{"compound": "SiGe", "space_group": "P6_3/mmc", "method": "PBEsol", "ρ_calc [g cm⁻³]": 4.742, "mean NN distance [Å]": 2.605, "lattice parameter a [Å]": 3.760, "lattice parameter c [Å]": 5.761, "smallest separation between any silicon atom and another atom [Å]": 2.605}
{"compound": "CuSnO2", "space_group": "I4mm", "method": "PBE+D3(BJ)", "ρ_calc [g cm⁻³]": 5.669, "mean NN distance [Å]": 2.058, "lattice parameter a [Å]": 3.844, "lattice parameter c [Å]": 8.495, "mean distance between the copper site and the 4 closest atoms [Å]": 2.014}
{"compound": "AlNi2Cu2", "space_group": "R-3m", "method": "PBEsol", "ρ_calc [g cm⁻³]": 7.860, "mean NN distance [Å]": 2.462, "lattice parameter a [Å]": 2.590, "lattice parameter c [Å]": 29.62, "mean distance between the aluminum site and the 12 closest atoms [Å]": 2.513}
{"compound": "AgCuPdSn", "space_group": "F-43m", "method": "PBEsol", "ρ_calc [g cm⁻³]": 10.36, "mean NN distance [Å]": 2.743, "lattice parameter a [Å]": 6.335, "mean distance between the palladium site and the 8 closest atoms [Å]": 2.743}
{"compound": "NbZr2Ta5Si4", "space_group": "Cmm2", "method": "r2SCAN", "ρ_calc [g cm⁻³]": 10.67, "mean NN distance [Å]": 2.635, "lattice parameter a [Å]": 5.123, "b [Å]": 8.935, "lattice parameter c [Å]": 8.790, "mean distance between the niobium site and the 15 closest atoms [Å]": 3.062}
{"compound": "Co2PAs", "space_group": "P-6m2", "method": "PBEsol", "ρ_calc [g cm⁻³]": 7.505, "mean NN distance [Å]": 2.310, "lattice parameter a [Å]": 3.414, "lattice parameter c [Å]": 4.904, "mean distance between the arsenic site and the 6 closest atoms [Å]": 2.346}
{"compound": "Ca2PbSnO6", "space_group": "P4/mmm", "method": "PBEsol", "ρ_calc [g cm⁻³]": 5.997, "mean NN distance [Å]": 2.193, "lattice parameter a [Å]": 4.108, "lattice parameter c [Å]": 8.237, "mean distance between the calcium site and the 12 closest atoms [Å]": 2.908}
{"compound": "NiMn2Se4", "space_group": "Fd-3m", "method": "PBE", "remark": "doubtful", "ρ_calc [g cm⁻³]": 5.881, "mean NN distance [Å]": 2.380, "lattice parameter a [Å]": 10.30, "mean distance between the selenium site and the 4 closest atoms [Å]": 2.474}
{"compound": "YAlO3", "space_group": "Pnma", "method": "r2SCAN", "ρ_calc [g cm⁻³]": 5.353, "mean NN distance [Å]": 1.972, "lattice parameter a [Å]": 5.322, "b [Å]": 7.376, "lattice parameter c [Å]": 5.180, "smallest separation between any aluminum atom and another atom [Å]": 1.897, "experiment": "density 5.37 g/cm³ (298 K, Ce-activated), a = 3.68 Å (perovskite, cubic or pseudocubic cell, on the paper's own axes)"}
{"compound": "cuprite Cu2O", "system": "ε_[001] = -1.5%, uniaxial", "method": "PBE", "ρ_calc [g cm⁻³]": 5.895, "mean NN distance [Å]": 1.871, "shortest O–neighbor distance in the first coordination shell [Å]": 1.871, "longest O bond length in the first coordination shell [Å]": 1.871, "strain averaged over the two transverse directions [%]": 0.699, "experiment": "unstrained Cu2O (cuprite, Pn-3m): density 6.14 g/cm³ (from specific gravity)"}
{"compound": "Ba2SrSn3O9", "space_group": "Cmmm", "method": "PBEsol", "ρ_calc [g cm⁻³]": 6.904, "mean NN distance [Å]": 2.215, "lattice parameter a [Å]": 5.807, "b [Å]": 17.41, "lattice parameter c [Å]": 4.104, "mean distance between the tin site and the 6 closest atoms [Å]": 2.052}
{"compound": "Mg3CdO4", "space_group": "C2/m", "method": "PBEsol", "ρ_calc [g cm⁻³]": 5.004, "mean NN distance [Å]": 2.115, "lattice parameter a [Å]": 10.23, "b [Å]": 3.066, "lattice parameter c [Å]": 5.359, "β angle of the conventional unit cell [deg]": 100.2}
{"compound": "Zn2BiBr", "space_group": "R-3m", "method": "r2SCAN", "ρ_calc [g cm⁻³]": 7.016, "mean NN distance [Å]": 2.871, "lattice parameter a [Å]": 4.105, "lattice parameter c [Å]": 20.42, "mean distance between the bismuth site and the 6 closest atoms [Å]": 2.820}
{"compound": "Ca2TiRuO6", "space_group": "Pmm2", "method": "PBEsol", "ρ_calc [g cm⁻³]": 4.705, "mean NN distance [Å]": 2.013, "lattice parameter a [Å]": 3.833, "b [Å]": 7.760, "lattice parameter c [Å]": 3.857, "mean distance between the calcium site and the 12 closest atoms [Å]": 2.736}
{"compound": "Na2NiAs2", "space_group": "Cmcm", "method": "LDA", "ρ_calc [g cm⁻³]": 4.359, "mean NN distance [Å]": 2.582, "lattice parameter a [Å]": 5.775, "b [Å]": 13.06, "lattice parameter c [Å]": 5.141, "average distance from the Na site to the atoms in its nearest-neighbour shell [Å]": 3.245}
{"compound": "Ga5InN6", "space_group": "R3", "method": "PBEsol", "ρ_calc [g cm⁻³]": 6.317, "mean NN distance [Å]": 1.961, "lattice parameter a [Å]": 5.616, "lattice parameter c [Å]": 15.81, "mean distance between the indium site and the 4 closest atoms [Å]": 2.121}
{"compound": "ScAlP2", "space_group": "P3m1", "method": "PBEsol", "ρ_calc [g cm⁻³]": 2.428, "mean NN distance [Å]": 2.411, "lattice parameter a [Å]": 4.000, "lattice parameter c [Å]": 6.606, "mean distance between the scandium site and the 4 closest atoms [Å]": 2.514}
{"compound": "Sb2GaP2As", "space_group": "P3m1", "method": "PBE", "ρ_calc [g cm⁻³]": 4.072, "mean NN distance [Å]": 2.536, "lattice parameter a [Å]": 3.863, "lattice parameter c [Å]": 14.20, "mean distance between the antimony site and the 4 closest atoms [Å]": 2.937}
{"compound": "SnPb3C2Ge2", "space_group": "P3m1", "method": "PBE", "ρ_calc [g cm⁻³]": 7.984, "mean NN distance [Å]": 2.518, "lattice parameter a [Å]": 3.622, "lattice parameter c [Å]": 16.65, "average distance from the Pb site to the atoms in its nearest-neighbour shell [Å]": 2.806}
{"compound": "Tl2TeCl6", "space_group": "Fm-3m", "system": "-0.75% biaxial strain in the (001) plane", "method": "LDA", "ρ_calc [g cm⁻³]": 5.475, "mean NN distance [Å]": 2.704, "shortest Te–neighbor distance in the first coordination shell [Å]": 2.502, "longest Te bond length in the first coordination shell [Å]": 2.509, "strain component in the direction normal to (001) [%]": 0.837}
{"compound": "In3AlSbAs3", "space_group": "P3m1", "method": "PBEsol", "ρ_calc [g cm⁻³]": 5.251, "mean NN distance [Å]": 2.620, "lattice parameter a [Å]": 4.297, "lattice parameter c [Å]": 14.20, "mean distance between the antimony site and the 4 closest atoms [Å]": 2.723}
{"compound": "InSc3N4", "space_group": "P-6m2", "method": "PBE", "ρ_calc [g cm⁻³]": 4.554, "mean NN distance [Å]": 2.159, "lattice parameter a [Å]": 3.739, "lattice parameter c [Å]": 9.207, "mean distance between the scandium site and the 4 closest atoms [Å]": 2.179}
{"compound": "rock-salt NaBr", "space_group": "Fm-3m", "method": "PBEsol", "ρ_calc [g cm⁻³]": 3.283, "mean NN distance [Å]": 2.963, "lattice parameter a [Å]": 5.927, "mean distance between the sodium site and the 6 closest atoms [Å]": 2.963, "experiment": "density 3.205 g/cm³ (rock salt, 295 K, X-ray density), a = 5.973 Å (diffraction)"}
{"compound": "V2Se5", "space_group": "I4/mmm", "method": "PBE", "ρ_calc [g cm⁻³]": 3.396, "mean NN distance [Å]": 2.331, "lattice parameter a [Å]": 6.474, "lattice parameter c [Å]": 11.59, "mean distance between the selenium site and the 2 closest atoms [Å]": 2.353}
{"compound": "RbCuCrN2", "space_group": "P-4m2", "method": "PBEsol", "ρ_calc [g cm⁻³]": 4.861, "mean NN distance [Å]": 2.153, "lattice parameter a [Å]": 3.512, "lattice parameter c [Å]": 6.343, "mean distance between the chromium site and the 4 closest atoms [Å]": 1.973}
{"compound": "HfTi3CN3", "space_group": "Amm2", "method": "PBEsol", "ρ_calc [g cm⁻³]": 7.792, "mean NN distance [Å]": 2.132, "lattice parameter a [Å]": 3.047, "b [Å]": 6.092, "lattice parameter c [Å]": 8.636, "mean distance between the titanium site and the 6 closest atoms [Å]": 2.145}
{"compound": "YIn3N4", "space_group": "C2/m", "method": "PBE", "ρ_calc [g cm⁻³]": 7.532, "mean NN distance [Å]": 2.332, "lattice parameter a [Å]": 11.10, "b [Å]": 3.396, "lattice parameter c [Å]": 5.812, "β angle of the conventional unit cell [deg]": 99.99}
{"compound": "LiNa5S6", "space_group": "Amm2", "method": "LDA", "ρ_calc [g cm⁻³]": 2.184, "mean NN distance [Å]": 2.444, "lattice parameter a [Å]": 5.155, "b [Å]": 12.71, "lattice parameter c [Å]": 7.294, "mean distance between the lithium site and the 6 closest atoms [Å]": 2.640}
{"compound": "CaTaO3", "space_group": "I4/mcm", "method": "PBE", "ρ_calc [g cm⁻³]": 7.042, "mean NN distance [Å]": 2.129, "lattice parameter a [Å]": 5.595, "lattice parameter c [Å]": 8.105, "mean distance between the tantalum site and the 6 closest atoms [Å]": 2.030}
{"compound": "AsSbSeTe2", "space_group": "P21/m", "method": "PBE+D3(BJ)", "ρ_calc [g cm⁻³]": 6.408, "mean NN distance [Å]": 2.837, "lattice parameter a [Å]": 7.040, "b [Å]": 4.056, "lattice parameter c [Å]": 9.916, "β angle of the conventional unit cell [deg]": 103.7}
{"compound": "vacancy-ordered double perovskite Rb2PtI6", "method": "r2SCAN", "ρ_calc [g cm⁻³]": 5.088, "mean NN distance [Å]": 2.990, "lattice parameter a [Å]": 11.38, "mean distance between the platinum site and the 6 closest atoms [Å]": 2.694, "experiment": "a = 11.217 Å (diffraction)"}
{"compound": "rock-salt PbSe", "space_group": "Fm-3m", "method": "PBEsol", "ρ_calc [g cm⁻³]": 8.387, "mean NN distance [Å]": 3.048, "lattice parameter a [Å]": 6.097, "mean distance between the lead site and the 6 closest atoms [Å]": 3.048, "experiment": "density 8.27 g/cm³ (rock-salt), a = 6.117 Å (cubic)"}